r2SCAN+D3(BJ)-ATM+SOC run on TiTe2 (P63mc), sheet, 2 layers finished: work function = 4.94 eV [lab value: TiTe2 (1T-CdI2 type, P-3m1): work function = 5.5 eV ((001) face, very-low-energy electron diffraction)]
GGA-PBEsol run on (0001)-oriented Fe3In surface (P63/mmc, #194), 8.4 Å thick layer finished: work function = 4.71 eV
HSE06 hybrid DFT run on Sc2HfIn3 (P4/mmm), (110) surface, 6.7 Å film finished: work function = 3.94 eV
HSE06 hybrid DFT run on (0001)-oriented BiAs3 surface (R-3m, #166), 11.0 Å thick layer finished: work function = 4.49 eV
DFT-LDA run on ZrNb2Mo2 (Cmcm), (001) surface, 4.7 Å film finished: work function = 4.12 eV
GGA-PBEsol run on V2RhC (P63/mmc), (11-20) surface, 4.2 Å film finished: work function = 4.30 eV
r2SCAN meta-GGA run on (110)-oriented NbWGe4 surface (C2/m, #12), 12.4 Å thick layer finished: work function = 4.90 eV
optPBE-vdW run on (100)-oriented Cu8Se surface (I4/mmm, #139), 15.6 Å thick layer (remark: doubtful: the cells may differ in a second way, such as a distortion that only some of them made, so their differences needn't come from the stated change) finished: work function = 5.12 eV
r2SCAN meta-GGA run on (11-20)-oriented NiAl5 surface (P-3m1, #164), 7.0 Å thick layer finished: work function = 4.23 eV
GGA-PBEsol run on Sc6Zr2Ag, (10-10) film, about 15 Å thick (on the ordered crystal's own axes), with Lu for the outermost Sc finished: work function = 3.62 eV
r2SCAN+rVV10 run on (010)-oriented Pd2NiTe2 surface (Ibam, #72), 16.9 Å thick layer finished: work function = 4.67 eV
GGA-PBEsol run on PtAgO2 (C2/m), (010) surface, 7.7 Å film finished: work function = 5.29 eV